Formula, Space group, Theory, Result, measured
Mg7Pt2Au2, Imm2, r2SCAN, unscreened plasma energy of free electrons 5.33 eV; least unscreened plasma energy over polarisations 4.82 eV; lowest plasmon 9.89 eV; plasmonic quality −ε1/ε2 at 633 nm 1.1; sunlight absorbed by an opaque piece 25 %; daylight through a 10 nm film 30 %, -
Er2Co3Ge5, C2/c, r2SCAN, elastic constant (C11) 202 GPa; elastic constant (C12) 121 GPa; elastic constant (C13) 77.5 GPa; elastic constant (C22) 196 GPa; elastic constant (C23) 79.1 GPa; elastic constant (C33) 203 GPa, -
CuAlF5, Immm, r2SCAN, energy above hull 50 meV/atom; cohesive energy 4.64 eV/atom; density 3.88 g/cm³, -
Ta5Se8, C2/m, r2SCAN, net moment 0.00 μB per atom, -
CuNpSe2, P21/c, r2SCAN, volume 22.3 Å³ per atom, "volume 21.90 Å³/atom (100 K, diffraction)"
BaCu2Ge3O9·H2O, Cmcm, r2SCAN+U, field gradient Vzz (Ba) -11.9 ×10²¹ V/m²; field gradient's asymmetry (Ba) 0.22; quadrupole coupling size (Ba) 68.1 MHz; highest NQR line (Ba) 34.3 MHz; field gradient Vzz (Cu) -12.7 ×10²¹ V/m²; field gradient's asymmetry (Cu) 0.13, -
NiIr3Si2, P-4m2, r2SCAN, energy of formation -0.54 eV per atom, -
CrNi5Zn4, P4/mmm, r2SCAN, resistivity times mean free path along worst axis 21.9 ×10⁻¹⁶ Ω m², -